- intermetallic SrRhGa3 [I4mm]: PBEsol (remark: without LO-TO splitting) highest optical phonon frequency at Γ 226 cm^-1
- SrCuGe [I41md], (110) surface, 4.6 Å film: r²SCAN+D3(BJ) work function φ 2.54 eV
- intermetallic LuPd3Au [Cm]: r²SCAN calculated density 13.49 g/cc, mean nearest-neighbour distance 2.816 Å, lattice parameter a 9.025 Å, b lattice parameter 4.103 Å, length of lattice vector c 6.391 Å, interaxial angle β in the conventional cell 134.1 °
- alpha-UO3 [P-3m1]: rVV10+U mean atomic volume 13.4 Å^3/atom [observed: UO3 (Pm-3m): volume 17.82 Å³/atom (diffraction)]
- intermetallic Mg3ScNi4 [P4/mmm], neutral magnesium vacancy (next to 5 Mg, 8 Ni and 1 Sc), 32-atom cell, from the pure elements: MS-B86bl (remark: doubtful: it includes the strain energy of another functional's geometry) ΔE_f 2.21 eV
- Ni2B [Fm-3m], (111) surface, 8.3 Å film: PBEsol density of states within about 0.2 eV of the Fermi energy 0.375 states/eV per atom
- MgLa2N2 (magnesium lanthanum nitride) [I4/mmm], (110) slab, 10.6 Å film: PBEsol work function φ 2.36 eV
- BaAsF [C2/m], (010) slab, 6.7 Å film: HSE06 calculated bandgap 0.95 eV
- scheelite RbReO4, (001) slab, 6.5 Å film: HSE06 mean nearest-neighbour distance 1.927 Å, geometric slab thickness excluding atomic radii 5.155 Å, shortest interatomic distance 1.713 Å
- intermetallic Nb5Ni [Cmmm], (100) slab, 9.1 Å film: r²SCAN mean nearest-neighbour distance 2.709 Å, geometric slab thickness excluding atomic radii 6.923 Å, shortest interatomic distance 2.565 Å
- NaCl-type SnSe, niobium dopant on a tin site, 25% Nb: r²SCAN lattice parameter a 5.897 Å, average distance from the dopant site to its 6 nearest neighbors 2.949 Å, atomic volume change ΔΩ/Ω_0 -5.758 %
- Sc2Rh6B [Fm-3m]: BLYP density of states within about 0.4 eV of the Fermi energy 0.747 states/eV per atom
- CaMnRuGe2 (calcium manganese ruthenium germanide) [I-4m2], (100) slab, 4.0 Å film: HSE06 density of states within about 0.2 eV of the Fermi energy 0.372 states/eV per atom, spin polarization near the Fermi level 29.75 %, highest spin moment of any atom 4.139 μB
- CoNi2Sb (cobalt nickel antimonide) [P4/mmm]: HSE06 compression modulus 202 GPa
- MnFeSi2 (manganese iron silicide) [P4/mmm], ruthenium dopant on an iron site, 1 in 8: vdW-DF-cx (remark: doubtful: it includes the strain energy of another functional's geometry) ΔE_sub 0.15 eV
- BaPt2Sb2 (barium platinum antimonide) [C2/m], (110) slab, 9.5 Å film: LDA (remark: doubtful: it includes the strain energy of another functional's geometry) surface formation energy 0.94 J m⁻²